DFT (PBEsol) gives Pu3Sn [P4mm, no. 99] ((100) in-plane biaxial strain of +1.5%) (remark: doubtful) a strain energy of 3.099 meV per atom.

DFT-LDA predicts that CeFeSi2 [Cmcm, no. 63] has an enthalpy of formation of -0.69 eV/atom.

rVV10 predicts that C16H4Cl4P4 [P-1] has a calculated band gap E_g of 1.17 eV.

HSE06 hybrid DFT predicts that Cd3HgTe4 [Fmm2, no. 42] has an average volume per atom of 35.3 A^3/atom.

r2SCAN meta-GGA predicts that Ca2IrO4 [I4/mmm] has a bulk modulus B_0 of 165 GPa.

r2SCAN meta-GGA gives Ti2SiGe [Pmmm, no. 47] (shear strain of +4.5% between the [001] and [100] directions) a density of states within about 0.2 eV of the Fermi energy of 0.537 states/eV per atom, an average band velocity magnitude at E_F of 3.773 10⁵ m/s, a strain energy of 5.763 meV per atom and a shear stress τ of 2.573 GPa.

DFT-LDA predicts that Hf2Zr2O [P4/mmm, no. 123] has a density of states within about 0.2 eV of the Fermi energy of 0.770 states/eV per atom, a shear modulus (VRH average) of 77.12 GPa, a VRH-averaged elastic modulus E of 198.4 GPa, an elastic stiffness constant C11 of 241.0 GPa, an elastic stiffness constant C12 of 104.3 GPa and an elastic stiffness constant C13 of 115.8 GPa.

HSE06 hybrid DFT gives KAlTe2 [P4_2/m, no. 84] ((001) in-plane biaxial strain of -1.5%) a lattice parameter a of 7.793 Å, a cell length c of 6.379 Å, a density of 2.755 g/cm^3, a mean nearest-neighbor separation of 2.838 Å, a smallest first-neighbour distance of potassium of 3.489 Å and a longest center-to-vertex distance in the K coordination polyhedron of 4.210 Å.

HSE06 hybrid DFT gives RhPtAl2 [Fm-3m, no. 225] (in the RhNiAl2 lattice) a density of states within about 0.2 eV of the Fermi energy of 0.476 states/eV per atom and an average band velocity magnitude at E_F of 6.588 10⁵ m/s.

r2SCAN meta-GGA gives InGaBi2 [C2/m] (+2.4% biaxial strain in the (001) plane, other dimensions held) a density of states within about 0.2 eV of the Fermi energy of 0.348 states/eV per atom, a strain energy of 9.673 meV per atom and a mean in-plane stress (negative in compression) of 2.155 GPa.

HSE06+D3(BJ) predicts that C2HCl5 [Pnma, no. 62] (under uniaxial strain of +1.6% in the [001] direction) has a calculated band gap E_g of 6.08 eV.

r2SCAN+D3(BJ) gives C10H7N3 [P-1] (+2.4% biaxial strain in the (010) plane) an average volume per atom of 10.4 A^3/atom. Measurements on unstrained C10H7N3 (P-1) find a volume of 10.36 Å³/atom (114 K, diffraction).